Calculated properties

At the r²SCAN level, SnNb2O6 [C2/c] (remark: without LO-TO splitting) shows a maximum zone-center phonon frequency (no LO-TO splitting) of 894 cm^-1. According to HSE, Cd4HgSeTe4 [I-4] (+2.4% uniaxial strain along [110], other dimensions held) (remark: without LO-TO splitting) has a maximum zone-center phonon frequency (no LO-TO splitting) of 162 cm^-1. According to HSE, rhombohedral FeLiF6 [R-3] ([0001], [11-20] shear strain component = +3.6%) (remark: without LO-TO splitting) has a maximum zone-center phonon frequency (no LO-TO splitting) of 685 cm^-1. According to HSE, L11 CuPt (ε_biax = +3% in the (11-20) plane) (remark: without LO-TO splitting) has a maximum zone-center phonon frequency (no LO-TO splitting) of 189 cm^-1. According to PET-MAD-S 1.6 (machine-learned potential), Mo2H [I41/amd] (remark: without LO-TO splitting) has a maximum zone-center phonon frequency (no LO-TO splitting) of 1084 cm^-1. According to GGA-PBEsol, monoclinic Ga3V2 [C2/m] (remark: without LO-TO splitting) has a maximum zone-center phonon frequency (no LO-TO splitting) of 284 cm^-1. At the GGA-PBEsol level, rhombohedral Zn2CdBeSe4 [R3m] (remark: without LO-TO splitting) shows a maximum zone-center phonon frequency (no LO-TO splitting) of 523 cm^-1. At the GGA-PBEsol level, orthorhombic SnIrSr2N2 [Pmmm] (remark: without LO-TO splitting) shows a maximum zone-center phonon frequency (no LO-TO splitting) of 849 cm^-1. According to PET-OMat-S (machine-learned potential), PdNi2AgSn2 [Cmmm] (remark: without LO-TO splitting) has a maximum zone-center phonon frequency (no LO-TO splitting) of 240 cm^-1. At the r²SCAN level, tetragonal Ni2SrSi2N [I4/mmm] (under uniaxial strain of +1% in the [100] direction) (remark: without LO-TO splitting) shows a maximum zone-center phonon frequency (no LO-TO splitting) of 943 cm^-1. At the PET-OMat-S (machine-learned potential) level, monoclinic V2MgO6 [C2/m] (ε_biax = -2.4% in the (010) plane) (remark: without LO-TO splitting) shows a maximum zone-center phonon frequency (no LO-TO splitting) of 967 cm^-1. In experiments on unstrained V2MgO6 (monoclinic brannerite-type, C2/m), the highest zone-centre phonon is 922 cm⁻¹ (powder, 300 K, Raman). According to PET-OMat-S (machine-learned potential), monoclinic ordered Zr2In0.5Ga0.5 [C2/m] (remark: without LO-TO splitting) has a maximum zone-center phonon frequency (no LO-TO splitting) of 194 cm^-1. According to HSE, trigonal InCu2LaO4 [P-3m1] (ε_biax = +1.5% in the (0001) plane) (remark: without LO-TO splitting) has a maximum zone-center phonon frequency (no LO-TO splitting) of 707 cm^-1. At the GGA-PBEsol level, Ba2AlNbO6 [P4/mmm] (remark: without LO-TO splitting) shows a maximum zone-center phonon frequency (no LO-TO splitting) of 685 cm^-1. At the r²SCAN level, Mg2PbSiSb4 [I-4] (remark: without LO-TO splitting) shows a maximum zone-center phonon frequency (no LO-TO splitting) of 327 cm^-1. At the GGA-PBEsol level, monoclinic In2GaBP4 [Pm] (remark: without LO-TO splitting) shows a maximum zone-center phonon frequency (no LO-TO splitting) of 658 cm^-1.